Simulation summary

At the PET-OMAD-S (machine-learned potential) level, gamma-copper(I) bromide (uniaxial strain ∥ [111]: +2%) shows a strain energy E_s of 1.186 meV per atom and a longitudinal stress in uniaxial tension (+) or compression (−) of 0.874 GPa.

At the revTPSS level, tetragonal TlAl₂CAs in P4mm, tetragonal ((001)-plane biaxial strain: +3%, cell clamped out of plane) shows a strain energy E_s of 16.83 meV per atom and an average in-plane stress (σ_xx + σ_yy)/2 (tensile > 0) of 4.165 GPa.

According to PBEsol, lacunar spinel Mo₄GaSe₈ (remark: doubtful: the smearing may have much effect on the result) has a spin polarization near the Fermi level of -20.43 % and a maximum site-projected spin moment of 0.167 Bohr magnetons.

At the r2SCAN+rVV10 level, GeBiSbTe4 in R-3m (+2% uniaxial strain along [1-100], other dimensions held) shows a direction-averaged hole mass m_h (harmonic mean) of 0.097 m₀.

In the lab, GaAlO3 (alloy, R-3c) shows a band gap of 6.45 eV (film, XPS energy-loss onset). According to PBE0@PBE, monoclinic GaAlO₃ in Cm, monoclinic (P = 1.5 GPa) has a computed direct band gap of 5.982 eV.

At the PBE level, rhombohedral In₄GaN₃As₂ in R3m, rhombohedral (P = 10 GPa) (remark: doubtful: the cell's symmetry or starting geometry may have kept it from a lower structure) shows a volumetric strain of -10.02 %.

According to GFN1-xTB (tight binding), AlB4N3As2 in Cm (at 1 GPa) (remark: doubtful: it relaxed to a cell whose proportions differ from the given one's by over 8%) has a computed E_gap of 0.40 eV.

According to MACE-MPA-0 (machine-learned potential), trigonal WCoGe in P3₁12, trigonal has a shear modulus (VRH average) of 25.87 GPa, a VRH Young's modulus of 74.90 GPa, a C11 of 268.5 GPa, a C12 of 239.8 GPa, a C13 of 193.2 GPa and a C33 of 362.8 GPa.

At the MACE-MPA-0 (machine-learned potential) level, B2 nickel monoaluminide in Pm-3m, cubic (under biaxial strain of +1% in the (001) plane) shows a strain energy E_s of 1.202 meV per atom and an average in-plane stress (σ_xx + σ_yy)/2 (tensile > 0) of 1.619 GPa.

According to PBE+U, monoclinic MoCr₂BiO₈ in C2/m, monoclinic has an average volume per atom of 12.7 Å^3/atom.

According to SevenNet-0 (machine-learned potential), trigonal Nb₄BCTe₂ in P-3m1, trigonal has a C44 of 51.57 GPa.

In the lab, unstrained SiC (F-43m) shows a volume of 10.35 Å³/atom (diffraction). At the PBEsol level, 3C-silicon carbide in F-43m, cubic (under biaxial strain of -2% in the (001) plane) shows an average volume per atom of 10.1 Å^3/atom.

According to PBE+D3(BJ), hexagonal WReS₂Se₂ in P-6m2, hexagonal (P = 6 GPa) has a volumetric strain of -8.648 %.

According to PBE, orthorhombic Ba₂CaHf₃O₉ in Amm2, orthorhombic (uniaxial strain ∥ [100]: +1.2%) (remark: doubtful) has a direction-averaged hole mass m_h (harmonic mean) of 1.317 m₀.

According to PBEsol, a nanosheet of CrOBr (chromium oxybromide) has a VBM depth below vacuum of 5.13 eV.

At the PBE level, ScAl3O6 in Cm (remark: doubtful) shows a m_e* of 1.70 m₀.